1. CsCl-type CdO: PBE0 E$_{f}$ -0.59 eV atom⁻¹ [measured: CdO (monteponite, Fm-3m): formation enthalpy -258.2 kJ/mol]
2. CuSbAs2 (Pmn21): phonons alone in r2SCAN, at 300 K electron MFP at 300 K from r²SCAN 33.4 nm
3. rhombohedral Nb$_{2}$Ga$_{4}$C$_{5}$ (R$\bar{3}$m, no. 166): Meep, on r2SCAN extinction ratio of the wire grid at 365 nm 23.0 dB, wire grid polarizer transmission (365 nm) 68 %
4. orthorhombic CuAlSnS$_{4}$ (Imma, no. 74), gap: HSE06, wavelength: 589, thickness: 500: an independent-particle absorption spectrum (r2SCAN, shifted to HSE06's gap) calculated absorption onset relative to the band gap 0.10 eV, n at 589 nm 3.02, birefringence Δn at 589 nm 0.091
5. hexagonal Hf$_{3}$GeC$_{2}$(0001) (P6$_{3}$/mmc, no. 194): r2SCAN specific surface energy 2.36 J/m2
6. tetragonal Nd$_{2}$SnTe (I4$_{1}$/amd, no. 141): Boltzmann equation in the hybrid HSE06 (remark: without scattering by electrons; metallic, and in good metals electrons carry most of the heat; the lattice part leaves out scattering by electrons, so may be too high) HSE06 Boltzmann-transport lattice thermal conductivity anisotropy (highest/lowest direction) at 300 K 1.32, LTC in the most thermally resistive direction at 300 K from the phonon Boltzmann equation at the HSE06 level 15.45 W/mK, Tr(κ$_{ph}$)/3 at 300 K at the HSE06 level 18.8 W/mK
7. orthorhombic SrZnO$_{2}$ (Pnma, no. 62): HSE06 calculated smallest direct band-gap energy E$_{g}$,dir 3.85 eV, calculated energy gap including spin-orbit interaction 3.85 eV [measured: SrZnO2 (Pnma): band gap 3.95 eV (nanostructure, optical absorption edge)]
8. monoclinic C$_{6}$Te$_{2}$F$_{12}$(001) (P2$_{1}$/c, no. 14): r2SCAN specific surface energy 0.03 J/m2
9. orthorhombic Ti$_{2}$S (Pnnm, no. 58), wavelength: 633, thickness: 10: PBEsol, from the optical spectrum plasma frequency ω$_{p}$ of the free electrons 2.19 eV
10. rhombohedral Fe$_{2}$Co$_{2}$Al (R$\bar{3}$m, no. 166): r2SCAN total magnetic moment per atom 1.70 Bohr magnetons per atom
11. stoiberite (Cu$_{5}$V$_{2}$O$_{10}$): r2SCAN+U (remark: with a line 90% as strong at 788 cm⁻¹) wavenumber of the most intense infrared absorption band 970 1/cm
12. orthorhombic W$_{2}$NiB$_{2}$ (Immm, no. 71): r2SCAN density 14.54 g/cm3, decomposition energy ΔE$_{d}$ (compound minus competing phases) -36 meV per atom, cohesive energy 7.05 eV atom⁻¹, DOS at E$_{F}$ 0.29 per eV per atom
13. hexagonal CsMo$_{3}$S$_{3}$ (P6$_{3}$/m, no. 176): G₀W₀@r2SCAN inelastic mean free path (IMFP) of 5 eV electrons from G₀W₀ 2.0 nm
14. rhombohedral ZnAl$_{10}$O$_{16}$ (R3m, no. 160): r2SCAN0 E$_{f}$ -3.25 eV atom⁻¹
15. C4N6 (Cmce): r2SCAN+rVV10 density 1.65 g/cm3, decomposition energy ΔE$_{d}$ (compound minus competing phases) 711 meV per atom, cohesive energy 5.27 eV atom⁻¹
16. LiLa2RuO6 (P21/c): r2SCAN density 6.52 g/cm3, decomposition energy ΔE$_{d}$ (compound minus competing phases) -50 meV per atom, cohesive energy 5.98 eV atom⁻¹
17. tetragonal CaPbTe$_{2}$ (I4$_{1}$/amd, no. 141): r2SCAN+rVV10 calculated bandgap 1.73 eV
18. monoclinic Cu$_{2}$CdSiTe$_{2}$S$_{2}$ (C2, no. 5): MPB, on r2SCAN+rVV10 with the gap of HSE06 minimum waveguide pitch (two guides, λ = 1550 nm) 1277 nm
19. orthorhombic Ca$_{2}$ZrO$_{4}$ (Pbca, no. 61), temperature: 300: Boltzmann equation in r2SCAN BTE-calculated mean phonon thermal conductivity κ$_{ph}$ at 300 K using the r²SCAN functional 4.67 W/mK, lattice contribution to the thermal conductivity along the least conducting axis at 300 K, calculated by solving the BTE with the r²SCAN functional 4.40 W/mK, ratio of largest to smallest principal lattice thermal conductivity at 300 K from the phonon Boltzmann equation at the r²SCAN level 1.16, r2SCAN average phonon linewidth-to-frequency ratio at 300 K 2.2 %, proportion of the phonon thermal conductivity due to interband tunnelling at 300 K in r2SCAN 14.7 %
20. Hf3PbN (Cmcm, No. 63): r2SCAN total magnetic moment per atom 0.00 Bohr magnetons per atom
21. sarcopside-type Ni3(PO4)2 (P21/c): Boltzmann equation in r2SCAN+U off-diagonal share of the phonon thermal conductivity at 300 K in an r2SCAN+U BTE calculation 3.91 %, r2SCAN+U BTE mode-averaged phonon linewidth normalized by frequency at 300 K 1.46 %
22. orthorhombic Ta$_{2}$Ru$_{3}$Pd$_{3}$ (Pmmm, no. 47): PBEsol with the coupling to phonons, with spin-orbit coupling electronic heat capacity coefficient γ$_{el}$ (SOC included) 15.20 mJ/(mol K²)
23. LiZnPO4 (Pna21): r2SCAN E$_{f}$ -2.33 eV atom⁻¹
24. cubic Zn$_{4}$SeS$_{3}$ (P$\bar{4}$3m, no. 215): HSE06 cell volume per atom 20.7 Å^3/atom
25. tetradymite Bi$_{2}$Te$_{2}$S: an optimally tuned hybrid (PBE-based) tuned fraction of short-range exact exchange 21.9 %, Wannier function spread (tuning orbital) 4.75 Å²
26. hafnon (HfSiO$_{4}$): r2SCAN high-frequency dielectric constant ε$_{∞}$ (r2SCAN) 3.71 [measured: HfSiO4 (phase not stated): electronic permittivity 3.8]
27. InTe-I(321): r2SCAN+rVV10 specific surface energy 0.35 J/m2
28. rhombohedral PtTe (R$\bar{3}$m, no. 166): vdW-DF-cx E$_{f}$ -0.31 eV atom⁻¹
29. orthorhombic MnFeGa(101) (Pnma, no. 62): r2SCAN specific surface energy 1.74 J/m2
30. huanzalaite (MgWO$_{4}$): r2SCANh static k value 13.1 [measured: static permittivity 18 (298 K, component eps11, 5-500 kHz)]
31. rhombohedral Ti$_{3}$N$_{2}$ (R$\bar{3}$c, no. 167): r2SCAN cell volume per atom 11.1 Å^3/atom
32. Ca3Cu8Sn4 (P63mc): r2SCAN E$_{f}$ -0.31 eV atom⁻¹